Formula  Space group  System  Method  Remark  Result  experimental value
HfSiO4  F-43m  -  PET-MAD-S 1.6 (machine-learned potential)  -  lowest zone-centre optic mode frequency (negative when imaginary) -35.39 cm-1  -
tetragonal CsPbClI2  P4/mmm  -  MACE-MPA-0 (machine-learned potential)  without LO-TO splitting  maximum zone-center phonon frequency (no LO-TO splitting) 96 cm-1  -
anatase-type SnO2  -  biaxial ε∥ = -4.5%, (100) plane  r2SCAN  -  conduction-band effective mass 0.28 m_0  unstrained SnO2 (P42/mnm): electron mass = 0.3 m_e (density-of-states)
orthorhombic Nb2O5  Pmmn  biaxial ε∥ = +1.5%, (010) plane  SevenNet-0+D3(BJ) (machine-learned potential)  -  elastic strain energy 3.815 meV atom⁻¹; avg. in-plane stress (+ = tension) 2.715 GPa  -
SnMoO5  P21/m  +0.8% biaxial strain in the (001) plane  rev-vdW-DF2  -  a 6.586 angstrom; b-axis lattice constant 3.912 angstrom; lattice constant c 6.938 angstrom; mass density 5.478 g/cc; mean nearest-neighbour (NN) spacing 1.884 angstrom; shortest Mo–neighbor distance in the first coordination shell 1.690 angstrom  -
orthorhombic Ti2WMoSi4  Pmm2  biaxial ε∥ = -3%, (001) plane  PBEsol  -  DOS within ~0.2 eV of EF 0.479 states/eV per atom; elastic strain energy 22.80 meV atom⁻¹; avg. in-plane stress (+ = tension) -7.846 GPa  -
tetragonal BaTiO3  -  -  HSE06  -  calculated energy band gap 3.3 eV  band gap = 3.2 eV (tetragonal)
trigonal ZrTa2C3  P-3m1  -  PBE  -  DOS within ~0.2 eV of EF 0.284 states/eV per atom  -
Sn2GeSi  P-4m2  at 3 GPa  PBE+D3  -  lowest zone-centre optic mode frequency (negative when imaginary) 48.70 cm-1  -
Sr2HfSnO6  P4/mmm  -  MACE-MPA-0 (machine-learned potential)  -  V/N 14 A^3/atom  -
Ca3PbF8  Pm-3m  -  PBEsol+D3  -  conduction-band effective mass 1.08 m_0  -
6H-SiC  P63mc  +1.5% biaxial strain in (0001), no Poisson relaxation  Tersoff (force field)  -  elastic strain energy 8.351 meV atom⁻¹; avg. in-plane stress (+ = tension) 8.814 GPa  -
orthorhombic AlCu  Pmmn  +3.6% biaxial strain in (010), no Poisson relaxation  PET-MAD-S 1.6 (machine-learned potential)  without LO-TO splitting  maximum zone-center phonon frequency (no LO-TO splitting) 298 cm-1  -
NbWMoC3  P3m1  -  PET-OMat-S (machine-learned potential)  -  V/N 11 A^3/atom  -
rhombohedral MnBi2Se2Te2  R3m  +2% biaxial strain in (0001), no Poisson relaxation  rev-vdW-DF2  -  net magnetization 0.7 μ_B/atom  -
hexagonal HfNb3N4  P-6m2  biaxial ε∥ = -0.75%, (10-10) plane  PET-OMAD-S (machine-learned potential)  -  elastic strain energy 1.974 meV atom⁻¹; avg. in-plane stress (+ = tension) -3.973 GPa  -
hexagonal ZnSe  -  -  r2SCAN  -  V/N 23 A^3/atom  volume = 22.39 Å³/atom (diffraction)
orthorhombic SnTiO2Te  Pmm2  under 5 GPa pressure  PBE  -  DOS within ~0.2 eV of EF 0.072 states/eV per atom  -
monoclinic TiSiO4  P2  +3% biaxial strain in (100), no Poisson relaxation  PBEsol  -  mean nearest-neighbour (NN) spacing 1.679 angstrom; shortest O–neighbor distance in the first coordination shell 1.626 angstrom; maximum first-shell O–neighbour separation r_max 1.817 angstrom  -
rhombohedral MnFeTi2O6  R3  under 1.5 GPa pressure  PBEsol  -  a 5.023 angstrom; lattice constant c 13.78 angstrom; mass density 5.004 g/cc; mean nearest-neighbour (NN) spacing 1.918 angstrom; shortest Fe–neighbor distance in the first coordination shell 2.015 angstrom; maximum first-shell Fe–neighbour separation r_max 2.121 angstrom  -
AlInPSb  Pmm2  -  GW (G0W0@PBEsol)  -  calculated direct gap Eg,dir 0.768 eV  -
trigonal GeSSe  P3m1  -  PBE+D3(BJ)  -  lowest zone-centre optic mode frequency (negative when imaginary) 147.3 cm-1  -
fluorite-type NiSi2  -  uniaxial [001] strain of -4.5%, laterally clamped  PBE  without LO-TO splitting  maximum zone-center phonon frequency (no LO-TO splitting) 381 cm-1  -
tetragonal SnCdSeTe  P4mm  -  PET-OMat-S (machine-learned potential)  -  V/N 29 A^3/atom  -
orthorhombic TiVGe2Si2  F222  uniaxial [100] strain of +1.6%, laterally clamped  PBE  -  mean nearest-neighbour (NN) spacing 2.566 angstrom; shortest Si–neighbor distance in the first coordination shell 2.562 angstrom; maximum first-shell Si–neighbour separation r_max 2.847 angstrom  -
corundum-type In2S3  -  biaxial ε∥ = -1%, (10-10) plane  PBE  -  V/N 23 A^3/atom  unstrained In2S3 (R-3c): volume = 21.83 Å³/atom (diffraction)
rhombohedral Sc2TeO6  R-3  -  PBEsol  -  ΔEf -2.5 eV/atom  -
Sr3CdNb2O9  P-3m1  on the lattice of Sr3MgNb2O9  r2SCAN+rVV10  -  calculated energy band gap 3.0 eV  -
orthorhombic In3Cu3Sb2  Pmm2  -  PET-OMat-S (machine-learned potential)  -  ΔEf 0.1 eV/atom  -
trigonal ScGe2GaTe5  P3m1  at the lattice parameters of ScGe2SbTe5  LDA  -  DOS within ~0.2 eV of EF 0.372 states/eV per atom  -
zinc-blende GaN  -  -  RPBE+D3  -  calculated direct gap Eg,dir 1.654 eV  band gap = 3.3 eV (zincblende, 0 K)
HfTiSi2  Pmc21  -  rev-vdW-DF2  doubtful: it includes the strain energy of another functional's geometry  ΔEf -0.8 eV/atom  -